Computed values

According to GGA-PBEsol, a sheet of α-GeSe (Pnma) (3 layers) has a VBM depth below vacuum of 4.6 eV. Experiment gives GeSe (orthorhombic (GeS-type, Pnma)) an ionisation energy of 5.47 eV (photoemission).
According to GGA-PBEsol, the (101) surface of rutile GeO2 (P42/mnm) (9.7 Å film) has a VBM depth below vacuum of 7.3 eV.
According to PBE+D3, a sheet of α-SnO (P4/nmm) (1 layer) has a VBM depth below vacuum of 5.2 eV. In the lab, SnO (P4/nmm) shows an ionisation energy of 4.65 eV (film, p-type, measured in air, photoelectron spectroscopy in air).
According to PW91, rutile zinc fluoride (001) (#136) (d_slab = 7.9 Å) has a VBM depth below vacuum of 7.8 eV.
According to B3LYP, InGaAsSb (11-20) (#156) (d_slab = 8.6 Å) has a VBM depth below vacuum of 5.3 eV.
At the PBE+D3(BJ) level, sphalerite-type cadmium selenide (110) (d_slab = 13.2 Å) shows a VBM depth below vacuum of 5.7 eV. As measured, CdSe (phase not stated) has an ionisation energy of 6.62 eV (single crystal, (110) face, 1x1 surface).
At the SCAN level, GaAl2As3 (11-20) (#156) (d_slab = 10.1 Å) shows a VBM depth below vacuum of 5.4 eV.
At the HSE06 hybrid DFT level, InAlN2 (110) (#122) (d_slab = 5.0 Å) shows a VBM depth below vacuum of 5.8 eV.
According to HSE06@PBE, Mg2ZnO3 (100) (#12) (d_slab = 12.8 Å) has a VBM depth below vacuum of 6.6 eV.
At the HSE06@PBE level, wurtzite boron nitride (10-10) (d_slab = 11.1 Å) shows a VBM depth below vacuum of 7.3 eV.
According to r2SCAN meta-GGA, wurtzite mercury selenide (11-20) (#186) (d_slab = 10.9 Å) has a VBM depth below vacuum of 5.6 eV. In the lab, HgSe (F-43m) shows an ionisation energy of 5.8 eV (photoelectric threshold).
At the HSE06@PBE level, a 2D sheet of HfZrSnSe6 shows a VBM depth below vacuum of 6.2 eV.